Simulation summary

In experiments on TiPt (Pm-3m), the volume is 16.26 Å³/atom (diffraction). According to PBEsol, alpha-TiPt has a volume of 15 Å³/atom.

According to SCAN, a neutral B interstitial in K3B2Ta2NbO12 (Amm2) (40-atom cell, from the pure elements) (remark: doubtful: it includes the strain energy of another functional's geometry) has a formation energy of 3.2 eV.

In the lab, CdTe (F-43m) shows a shear modulus of 14.2 GPa, a Young's modulus of 37 GPa (zincblende), a C11 of 53.5 GPa (cubic), a C44 of 19.94 GPa (zincblende, 298 K), a transverse speed of sound of 1.7 km/s (zincblende, 300 K) and a Debye temperature of 162 K. At the PBE+D3(BJ) level, cadmium telluride shows a shear modulus (Hill average) of 11.09 GPa, a Young's modulus (Hill average) of 30.78 GPa, an elastic constant C11 of 54.28 GPa, an elastic constant C44 of 16.28 GPa, a transverse speed of sound in a polycrystal of 1.379 km/s and an elastic Debye temperature of 143.0 K.

Experimentally, SiO2 (phase not stated) has a mean surface energy of 0.307 J/m² (silica). At the PBE level, the beta-cristobalite silica(1 1 0) surface (I-42d) (12.5 Å thick film) shows a surface energy of 1.9 J/m2.